First-principles data

1. BiSbTe3 (P21/m), -0.5% biaxial strain in the (001) plane: HSE03 calculated bandgap energy 0.39 eV
2. w-AlN, +0.8% uniaxial strain along [0001]: DFT-PBE calculated bandgap energy 4.01 eV [lab value: unstrained AlN (wurtzite, P63mc): band gap 6.2 eV (300 K, direct)]
3. Mo₂Ti₂CN₃ (P3m1): DFT-PBEsol calculated bandgap energy 0.00 eV
4. cubic BaTiO₃ (Pm3̄m), -1% biaxial strain in the (001) plane: GW (G0W0 from PBE) calculated bandgap energy 3.02 eV [lab value: unstrained BaTiO3 (Pm-3m): band gap 3.41 eV (thermal gap from high-temperature equilibrium conductivity (above 600 C), conductivity minimum vs PO2)]
5. ordered Si₀.₅Sn₀.₅ (P6₃/mmc): DFT-r2SCAN calculated bandgap energy 0.00 eV
6. O3-type NaCrS₂, -3% biaxial strain in the (0001) plane, other dimensions held: B3LYP calculated bandgap energy 2.64 eV
7. GeZrO₃ (Pnma): DFT-PBE calculated bandgap energy 2.12 eV
8. Sn₄S₄Se₃Te (P3m1), +2% uniaxial strain along [11-20], other dimensions held: DFT (LDA) calculated bandgap energy 0.00 eV
9. Sn₃S₄Se₂ (P3̄m1): DFT (LDA) calculated bandgap energy 0.61 eV
10. CuO (P4₂/mmc): RPBE calculated bandgap energy 0.00 eV
11. HfSi3C4 (P3m1), at 20 GPa: DFT-r2SCAN calculated bandgap energy 1.13 eV
12. AlGa3O6 (Cm): HSE06@PBE calculated bandgap energy 4.15 eV [lab value: Al0.5Ga1.5O3 (alloy, monoclinic beta, C2/m): band gap 5.15 eV (film, XPS energy loss onset)]
13. ordered InSb₀.₂₅As₀.₇₅ (P4̄3m), +1% biaxial strain in the (001) plane: WC calculated bandgap energy 0.00 eV
14. w-BN (P6₃mc): HSEsol calculated bandgap energy 6.43 eV [lab value: BN (hexagonal, P63/mmc): band gap 6.4 eV (approximate)]
15. MoSn₃S₈ (R3̄m), -2.4% biaxial strain in the (11-20) plane: DFT-PBE calculated bandgap energy 0.00 eV
16. Ta₂W₂Mo (Fmm2): DFT-r2SCAN calculated bandgap energy 0.00 eV
17. GaTaC₂ (P6₃mc): r2SCAN+rVV10 calculated bandgap energy 0.78 eV
18. KLi₂AuO₂ (I4mm), +0.5% uniaxial strain along [110]: mBJ calculated bandgap energy 4.00 eV
19. LaYTa₂O₈ (C2): PBE0+D3(BJ) calculated bandgap energy 6.39 eV
20. TiNiGeV (Pmn2₁): MS2 calculated bandgap energy 0.00 eV
21. SnSiO4 (P21), at 1.5 GPa: HSE06@PBE calculated bandgap energy 4.06 eV
22. HfZrGe₂O₈ (I4̄): HSE06@PBE calculated bandgap energy 5.79 eV
23. InAlPAs (Pmm2), +1.2% biaxial strain in the (001) plane: PBE0 calculated bandgap energy 2.22 eV
24. TiZrO4 (R-3m), on the lattice of HfZrO4: mBJ calculated bandgap energy 2.62 eV [lab value: unstrained TiZrO4 (alloy, Pbcn): band gap 3.65 eV (diffuse reflectance at room temperature)]